Simulation summary

half-Heusler CoNbSb
functional: r²SCAN
volume: 17.5 Å³/atom

SnCu₅Y (space group Pnma, #62)
functional: r²SCAN
density: 8.20 g/cm³
energy above competing phases: 23 meV/atom
cohesive energy: 4.10 eV/atom
states at Fermi level: 0.20 per eV per atom

SrZnSn2O6 (space group C2/m)
functional: HSE06
computed least direct gap: 4.18 eV
density: 5.36 g/cm³

zirconium chloride (ZrCl₄) (space group C2/m, #12)
functional: r2SCAN+rVV10
energy of formation: -2.15 eV/atom
observed: ZrCl4 (P2/c): formation enthalpy = -970 kJ/mol (293 K)

Be₂ZnI₄Br₂ (space group P-4n2, #118)
functional: r2SCAN+rVV10
net moment: 0.00 μB/atom

Li2MgCl4 (space group Pc)
functional: r²SCAN
computed least direct gap: 6.24 eV

Y₄CI₅ (space group C2/m, #12)
functional: r2SCAN+rVV10
density: 5.48 g/cm³
energy above competing phases: -15 meV/atom
cohesive energy: 4.56 eV/atom
states at Fermi level: 0.44 per eV per atom

ammonia gallane (Ga(NH₃)H₃) (space group R3m, #160)
functional: r²SCAN
field gradient Vzz at Ga: 16.76 10²¹ V/m²
asymmetry η of the gradient at Ga: 0.00
quadrupole resonance frequency of ⁶⁹Ga: 34.66 MHz
quadrupole coupling of ⁶⁹Ga: 69.31 MHz

PrPd5Al2 (space group I4/mmm)
functional: r²SCAN
shear modulus: 53 GPa
Young's modulus: 141 GPa

NiGe3P4 (space group I-42m)
functional: r²SCAN
net moment: 0.00 μB/atom

AgBaBr₃ (space group Cmcm, #63)
functional: r2SCAN+rVV10
energy of formation: -1.69 eV/atom

Nb4Hg (space group I4/mmm)
functional: linear response in PBEsol
electron-phonon coupling λ: 1.02

Bi₂YO₃Cl₃ (space group Pmmn, #59)
functional: r2SCAN+D4
static permittivity: 22.8

AlGeTe (space group R-3m)
functional: r2SCAN+D4
net moment: 0.00 μB/atom

ZrPbS₃ (space group Pnma, #62)
functional: r²SCAN
volume: 23.5 Å³/atom
observed: volume = 23.63 Å³/atom (diffraction)

Pd₂Ca₂Li (space group Immm, #71), compare: mixture
functional: PBEsol against the same mixture
energy in PBEsol above the mixture of its competing phases: -20 meV per atom

NbCd₂AgF₆ (space group P-31m, #162)
functional: vdW-DF3-opt2
computed band gap: 0.00 eV

SrLa4Ti4O15 (space group P-3c1)
functional: r²SCAN
volume: 12.2 Å³/atom

OsRuB₂ (space group Imm2, #44)
functional: r²SCAN
volume: 10.2 Å³/atom

TmB₂C₂ (space group P4/mbm, #127)
functional: PBEsol
mean linear thermal expansion at 300 K in the full quasi-harmonic approximation by PBEsol: 6.5 10⁻⁶/K
absolute value of the mean linear thermal expansion at 300 K by PBEsol: 6.4 10⁻⁶/K

YNi2ScO6 (space group R3)
functional: r²SCAN
largest atomic moment: 1.40 μB
magnetisation: 0.22 T
lead of parallel spins over the best other order: 2 meV per magnetic atom

double perovskite ScBa₂SbO₆
functional: r²SCAN
electronic permittivity: 4.20

CuBa₂PO (space group P6₃/mmc, #194), temperature: 300
functional: Boltzmann equation in PET-MAD, on a structure that the potential relaxed and DFT didn't
mean lattice thermal conductivity at 300 K by the Boltzmann equation in a learned potential: 1.99 W/(m K)
lattice thermal conductivity in its best direction at 300 K by the Boltzmann equation in a learned potential: 2.07 W/(m K)
lattice thermal conductivity in its worst direction at 300 K by the Boltzmann equation in a learned potential: 1.84 W/(m K)
ratio of the best direction's lattice thermal conductivity to the worst's at 300 K by the Boltzmann equation in a learned potential: 1.13
mean lattice thermal conductivity with one isotope of each element at 300 K by the Boltzmann equation in a learned potential: 2.00 W/(m K)
mean width of the phonons, as a share of their frequency, at 300 K by the Boltzmann equation in a learned potential: 4.8 %

TiPdTe₂ (space group P3m1, #156)
functional: r2SCAN+rVV10
density: 6.56 g/cm³
cohesive energy: 4.28 eV/atom

Ga₅CoYb (space group P4/mmm, #123)
functional: r²SCAN
volume: 16.5 Å³/atom
observed: volume = 16.87 Å³/atom (298 K, diffraction)

Hg₆Er₂Ca (space group P6/mmm, #191)
functional: PBEsol
remark: 4f levels left out
computed band gap: 0.00 eV

ZnCN2 (space group R-3m)
functional: r²SCAN
density: 4.13 g/cm³
energy above competing phases: 52 meV/atom
cohesive energy: 4.76 eV/atom

Zr3Al (space group Pm-3m)
functional: PBEsol
phonon-limited resistivity at 300 K along the best direction: 32.41 μΩ cm
ratio of the highest to the lowest resistivity by direction: 1.00
phonon-limited resistivity at 77 K by Ziman's formula: 5.07 μΩ cm
rise of the phonon-limited resistivity with temperature at 300 K: 0.36 % per K
Drude lifetime of the electrons at 300 K: 10.5 fs
plasma energy in PBEsol: 3.80 eV

chalcopyrite silver selenogallate, element: Ag
functional: r²SCAN
lowest frequency by r2SCAN among the optical phonons at the zone's centre and the waves that double the cell: 25 cm⁻¹

Pb₂BaF₆ (space group Immm, #71)
functional: HSE06
volume: 18.3 Å³/atom

arsenopyrite-type FeAsSe
functional: r²SCAN
volume: 15.8 Å³/atom

platinum dibismuthide (PtBi₂) (space group P-3m1, #164)
functional: r2SCAN+rVV10
volume: 26.5 Å³/atom
observed: PtBi2 (Pa-3): volume = 25.09 Å³/atom (diffraction)